## PbSiO₃ [Pm-3m], on the lattice of PbGeO3
DFT-LDA results
bulk modulus: 143 GPa
lab value: unstrained PbSiO3 (P2/c): bulk modulus = 52 GPa (synchrotron X-ray diffraction in a diamond anvil cell with helium)

## Zr₃GeO₈ [Immm]
DFT (PBE) results
bulk modulus: 192 GPa

## Ru₃MoLi₄P₄ [Amm2]
MACE-MPA-0 (machine-learned potential) results
bulk modulus: 67 GPa

## InAs [P6₃mc], on the lattice of InP
MACE-MPA-0+D3(BJ) (machine-learned potential) results
bulk modulus: 87 GPa
lab value: unstrained InAs (F-43m): bulk modulus = 58 GPa (300 K)

## AuS [P63mc]
DFT (PBE) results
bulk modulus: 66 GPa

## SnNbSr₂O₆ [P4/mmm]
MACE-MPA-0 (machine-learned potential) results
bulk modulus: 132 GPa

## hcp Pd
GFN1-xTB (tight binding) results
bulk modulus: 150 GPa
lab value: Pd (fcc, Fm-3m): bulk modulus = 184 GPa

## NbTiGeSi₃ [C222]
PET-OMat-S (machine-learned potential) results
bulk modulus: 150 GPa

## rock-salt SmO
PET-OMat-S (machine-learned potential) results
bulk modulus: 146 GPa

## CdAgLi₂ [F-43m]
PBEsol+D3(BJ) results
bulk modulus: 59 GPa

## TaSbO₅ [Amm2]
MACE-MPA-0+D3(BJ) (machine-learned potential) results
bulk modulus: 189 GPa

## ZnMgO₂ [P3m1]
PBEsol+U results
bulk modulus: 135 GPa